Crystal; Symmetry; Method; Volume [Å³ per atom]; measured
face-centered cubic Zr; -; EAM (force field); 23.3; Zr (Im-3m): volume 23.72 Å³/atom (diffraction)
HfGeO4; Cmmm; GGA-PBEsol; 10.9; HfGeO4 (I41/a): volume 10.34 Å³/atom (diffraction)
PdSe2; Pa-3; PET-OMAD-S (machine-learned potential); 19.4; PdSe2 (Pbca): volume 21.20 Å³/atom (diffraction)
Ag2Na2SeTe; P4mm; PET-MAD-S 1.6 (machine-learned potential); 23.8; -
ScKCs2H6; Fm-3m; MACE-MPA-0 (machine-learned potential); 20.4; -
Co2Pd2N; P4/mmm; GGA-PBE; 12.1; -
hexagonal AlPdY; P-62m; MACE-MPA-0 (machine-learned potential); 20.5; -
Al3GaP4; P-43m; PBE+D3; 20.8; -
GaAl3N4; Pm-3m; GGA-PBEsol; 8.6; -
Al2NP; P3m1; PBE+D3(BJ); 15.0; -
NiTiGeSi; Pmn2_1; GGA-PBE; 14.0; -
AlGa2P3; Imm2; GGA-PBE; 20.9; -
NbTiGeSi3; C2; GGA-PBEsol; 14.5; -
Ga4N3As; Pmm2; GFN1-xTB (tight binding); 15.2; -
GaCuSeS; P4/mmm; r2SCAN meta-GGA; 17.0; -
galena (PbS); Fm-3m; GGA-PBEsol; 25.7; volume 25.86 Å³/atom (120 K, diffraction)
CrGe2S3; Immm; DFT-LDA; 17.2; -
InAl3AsPSb2; Pmm2; GGA-PBE; 27.4; -
CuZnY2; Fm-3m; GGA-PBEsol; 20.5; -
InSc3YN5; I4mm; PET-OMat-S+D3(BJ) (machine-learned potential); 12.2; -
Ti2CaPbO6; I-42m; SevenNet-l3i5+D3(BJ) (machine-learned potential); 11.7; -
RuNiSi4; P4/mmm; GGA-PBE; 14.3; -
Au3NbSe4; P-43m; r2SCAN meta-GGA; 27.8; -
SnGeBi4Se8; Cm; PBE+D3(BJ); 27.3; -